Q: What does PET-MAD-S 1.6 (machine-learned potential) give for Cd2BaK2S4 (C2/m, monoclinic)?
A: The lowest optical phonon frequency at Γ (imaginary shown as negative) is 41.06 cm⁻¹.

Task: estimate the r2SCAN+rVV10 result for V3In (P63/mmc) (remark: doubtful: the average over energy may be far from the value at the Fermi level itself, and can even change the other way).
Answer: density of states within about 0.2 eV of the Fermi energy 1.264 states/eV per atom

Task: estimate the GW (G₀W₀@PBE) result for ordered Sc0.5Ga0.5N (P3m1, trigonal) (external pressure of 1.5 GPa).
Answer: theoretical Eg 3.14 eV

Task: estimate the PBEsol result for LuLiCl4 (I41/a, tetragonal) (under biaxial strain of +2.4% in the (100) plane).
Answer: strain energy per atom 4.677 meV/atom and average in-plane stress (tensile positive) 1.769 GPa

Task: estimate the rev-vdW-DF2 result for Zn5MgSe2Te4 (P3m1, trigonal).
Answer: theoretical min. direct gap 0.693 eV

Q: What does MS2 give for ordered Hf0.5Ti0.5N (Pmmn, orthorhombic) (same cell size and shape as HfZrN2)?
A: The density of states within about 0.2 eV of the Fermi energy is 0.394 states/eV per atom.

Task: estimate the MS-PBEl result for AlRhSr2 (R3m, rhombohedral).
Answer: E_f -0.40 eV atom⁻¹

Q: What does HSE06 give for SnSr2O4 (P21/c, monoclinic) (+1.6% uniaxial deformation along [010], cell otherwise fixed)?
A: The theoretical Eg is 4.00 eV.
Experiment gives unstrained SnSr2O4 (Cmce) an optical gap of 4.6 eV (roughly, at an unstated temperature, by optical absorption).